DFT results

Formula, Space group, System, Method, Remark, V/N [Å³ per atom], measured
CuHg2As2O8, P-1, -, HSE06, doubtful: two programs disagree under PBEsol, 15.3, -
PdSnSe3, "C2/m, #12", -, rVV10, -, 27.3, -
2H delafossite CuAlO2, -, under uniaxial strain of -3% in the [1-100] direction, r2SCAN, -, 9.7, unstrained CuAlO2 (P63/mmc): volume 9.99 Å³/atom (diffraction)
HgSiSe, Pmn21, -, LDA, -, 21.3, -
Y2SiS, R-3m, -, r2SCAN, -, 23.4, -
In8SnPb, C2/m, -, LDA, -, 25.4, -
CsBrF2, "R-3m, #166", (0001) plane strained biaxially by +1.5%, AM05, -, 25.5, -
CsRbV2N4, "F-43m, #216", -, PET-OMAD-S (machine-learned potential), -, 17.6, -
W3Rh5, "Amm2, #38", P = 6 GPa, HSE06, -, 13.9, -
B3PAsSb, "P3m1, #156", -, HSE06, -, 14.3, -
Sc2BiO2, "I4/mmm, #139", -, r2SCAN, -, 17.1, -
NbPdGe, P-6m2, -, r2SCAN, -, 15.8, -
MgGeO3, P21/m, -, SevenNet-0+D3(BJ) (machine-learned potential), -, 12.1, "MgGeO3 (C2/c): volume 10.88 Å³/atom (293 K, diffraction)"
B2 ScZn, Pm-3m, -, PBEsol, -, 18.0, volume 18.80 Å³/atom (diffraction)
Mg2Y, "P6/mmm, #191", -, OFR2, -, 25.5, Mg2Y (P63/mmc): volume 25.65 Å³/atom (diffraction)
ScHfAl, P4/nmm, -, r2SCAN, -, 22.0, -
Cu2CdGeS4, I-42m, -, PBEsol, -, 19.3, Cu2CdGeS4 (Pmn21): volume 19.85 Å³/atom (diffraction)
Li2InAlTe4, "I-4, #82", -, r2SCAN, -, 31.8, -
Sc4InAl, "Amm2, #38", -, HSE06, -, 22.3, -
TiVRuC, "P-3m1, #164", -, MACE-MPA-0 (machine-learned potential), -, 12.2, -
In3GaP2Sb2, "Cm, #8", P = 1 GPa, LDA, -, 27.1, -
Mg2La2Ag2SiGe3, C2, -, r2SCAN+SOC, -, 21.2, -
Si3Al5, "Cmmm, #65", -, PET-OMAD-S (machine-learned potential), -, 15.2, -
Al2PSb, "P3m1, #156", -, PET-OMAD-S (machine-learned potential), -, 24.5, -